First-principles data

Formula & Space group & Case & measured & Theory & Result \\
\hline
Rb2KAu3Bi2 & R-3m & - & - & LDA & calculated widest gap near the Fermi level 0.791 eV; calculated gap between filled and empty levels 0.791 eV \\
Sb4S2SeTe3 & P1 & Br substituting for Se, 1 in 4 & - & HSE06+D3(BJ) & calculated widest gap near the Fermi level 0.700 eV; calculated gap between filled and empty levels 0.000 eV \\
Cs3RbBr4 & I4/mmm & neutral Rb(i) defect, periodic cell with 32 atoms & - & LDA & calculated widest gap near the Fermi level 3.893 eV; calculated gap between filled and empty levels 0.000 eV \\
KScTl2I6 & R3 & Te(I) defect (site 1 of 2), site fraction 1/18 & - & WC & calculated widest gap near the Fermi level 1.472 eV; calculated gap between filled and empty levels 0.278 eV \\
wolframite-type ScNbO4 & P2/c & V substituting for Nb, 12.5% V & undoped ScNbO4 (monoclinic wolframite-type, P2/c): band gap = 4.8 eV (powder, UV-vis diffuse reflectance) & rev-vdW-DF2 & calculated widest gap near the Fermi level 2.774 eV; calculated gap between filled and empty levels 2.774 eV \\
Pt3Pd3S11Cl & Cm & closely spaced impurity pair & - & rVV10 & calculated widest gap near the Fermi level 0.322 eV; calculated gap between filled and empty levels 0.030 eV \\
lutetium disilicate (Lu2Si2O7) & P21/m & neutral Vac(O) defect (site 5 of 5), periodic cell with 44 atoms & undoped Lu2Si2O7 (C2/m): optical gap = 7.15 eV (10 K, exciton peak in synchrotron VUV luminescence excitation) & HSE06 & calculated widest gap near the Fermi level 4.795 eV; calculated gap between filled and empty levels 4.795 eV \\
tetragonal scheelite bismuth orthovanadate & - & Zn(Bi) defect, 25% Zn substitution & - & HSE06 & calculated widest gap near the Fermi level 2.932 eV; calculated gap between filled and empty levels 0.000 eV \\
lithium zinc orthogermanate (Li2ZnGeO4) & Pmn21 & - & - & HSE06 & calculated widest gap near the Fermi level 5.043 eV; calculated gap between filled and empty levels 5.043 eV \\
Cs3AgF4 & Immm & neutral Vac(Cs) defect (8-fold site), periodic cell with 32 atoms & - & RS-DDH & calculated widest gap near the Fermi level 3.551 eV; calculated gap between filled and empty levels 0.517 eV; net spin moment of the cell 1 μB; largest spin moment on one atom 0.316 μB \\
scheelite-type scandium orthovanadate & I41/a & Pb(V) defect, site fraction 1/4 & undoped ScVO4 (I41/amd): optical gap = 3.49 eV (77 K, lowest band of the luminescence excitation spectrum) & HSE06 & calculated widest gap near the Fermi level 2.960 eV; calculated gap between filled and empty levels 0.037 eV; net spin moment of the cell 1 μB; largest spin moment on one atom 0.258 μB \\
K3NaZn2Sn2 & Pm & - & - & r2SCAN+rVV10 & calculated widest gap near the Fermi level 0.269 eV; calculated gap between filled and empty levels 0.269 eV \\